DFT results

1. PbSnGe2S4 in Pm: rev-vdW-DF2 calculated E_gap 0.88 eV
2. silver indium sulfide in #33: HSE06 calculated E_gap 1.61 eV; vs measured: band gap 1.98 eV (300 K, polarized electroreflectance)
3. lanthanum rhodate in #167: HSE06 calculated E_gap 2.26 eV; vs measured: LaRhO3 (Pnma): band gap 1.35 eV
4. Pt2BeZn in #225: PBE calculated E_gap 0.00 eV